Calculated properties

Calculations on a (1 1 0)-oriented surface of MnFe4Ni5 intermetallic (P4/m) (7.8 Å film) with r²SCAN yield a workfunction of 4.15 eV.
Calculations on a (1 0 0)-oriented surface of K2HgSnSe4 (potassium mercury tin selenide) (I-42m) (12.0 Å film) with LAK (remark: doubtful: it includes the strain energy of another functional's geometry) yield a surface formation energy of 0.24 J/m2.
With HLE16, we obtain for the (100) surface of Ag2SiSe3 (Cmc21) (6.0 Å film) an electron affinity χ of 4.79 eV.
Calculations on the (010) surface of Cu2GeSe3 (Cmc21) (10.1 Å film) with r²SCAN yield a surface formation energy of 0.30 J/m2.
Calculations on CoO (cobalt oxide) (P63mc) with PBEsol (remark: not the ground state) yield a mean atomic volume of 9.2 Å3/atom. As measured, CoO (Fm-3m) has a volume of 9.65 Å³/atom (diffraction).
With HSE06, we obtain for As_Se (next to 4 Zn) in Cd2Zn2SSe3 (P3m1) (1 in 12) (remark: doubtful: the k-mesh, or the interpolation on it, may be too coarse) a calculated largest energy gap near the Fermi level of 1.625 eV.
With r²SCAN, we obtain for Y2SiSe (R-3m) a cell length a of 4.110 Å, a lattice constant c of 20.43 Å, a density of 4.747 g/cm3, a ⟨dNN⟩ of 2.892 Å and a min. internuclear distance of 2.862 Å.
Calculations on Ni_Co in L12 TiCo3 (1 in 24) with r²SCAN (remark: doubtful) yield a ΔE_sub of -0.34 eV.
With LDA, we obtain for Hg2Zn2S3Te (P3m1) (remark: doubtful: it includes the strain energy of another functional's geometry) a formation energy per atom of -0.43 eV per atom.
Calculations on Pt_Nb in C15 NbCr2 (Fd-3m) (1 in 8) with PBEsol yield a ΔE_sub of -0.37 eV.
Calculations on Mo substituting for V in Bi4V2O11 (P-1) (1 in 4) with PBEsol+DMFT yield a largest lasting magnetic moment of any d shell in the paramagnetic regime of 0.704 μB and a largest equal-time local magnetic moment of any d shell of 1.635 μB.
With r²SCAN, we obtain for F_i^{×} in matlockite-type BaFI (24-atom cell) (remark: doubtful) a total spin moment per cell of 0.333 μB and a largest on-site spin moment of 0.079 μB.
With HSE06, we obtain for Ga5N3S3 (Pmm2) a calculated bandgap of 0.46 eV.
Calculations on Ti2GaC (titanium gallium carbide) (R-3m) with PET-MAD-S 1.6 (machine-learned potential) yield an elastic stiffness constant C44 of 91.03 GPa, a Poisson's ratio (Hill) of 0.212, an isotropic aggregate VP of 7.081 km s⁻¹, a transverse sound velocity vt of the polycrystalline aggregate of 4.280 km s⁻¹ and a Debye temperature (elastic) of 589.7 K.
Calculations on Sc_In in InSb-I (1 in 16) with HSE06 (remark: doubtful: it includes the strain energy of another functional's geometry) yield a ΔE_sub of -0.59 eV.
With PBEsol, we obtain for a (0 0 1)-oriented surface of Ti2Ge (titanium germanide) (I4/mmm) (7.1 Å film) a density of states within about 0.2 eV of the Fermi energy of 1.439 states/eV per atom.
Calculations on TiMo7 intermetallic (R-3m) with r²SCAN yield a cell length a of 8.897 Å and a lattice constant c of 10.93 Å.
With optPBE-vdW, we obtain for W2Fe3P (P63/mmc) a density of states within about 0.4 eV of the Fermi energy of 1.155 states/eV per atom, an electron spin polarization in an energy window around EF of -32.46 % and a largest on-site spin moment of 1.304 μB.
Calculations on Pb8Bi4IBr3 (R-3m) with PBEsol yield a formation energy per atom of -0.31 eV per atom.
Calculations on Ga_Si in Mg2Si (magnesium silicide) (Pnma) (1 in 16) with r2SCAN+SOC yield a density of states within about 0.4 eV of the Fermi energy of 0.206 states/eV per atom.
Calculations on the (11-20) surface of Ag3Cu (R-3m) (7.0 Å film) with MS-B86bl yield a density of states within about 0.2 eV of the Fermi energy of 0.272 states/eV per atom.
With WC, we obtain for MoCoGa (F-43m) a calculated bandgap of 0.00 eV.
Calculations on Se substituting for P (site 2 of 5) in In4Ga2P5As (Cm) (1 in 15) with r2SCAN+D3(BJ) (remark: doubtful) yield a ΔE_sub of 0.50 eV.
With r²SCAN, we obtain for MgPtIn intermetallic (F-43m) a mean atomic volume of 21.0 Å3/atom.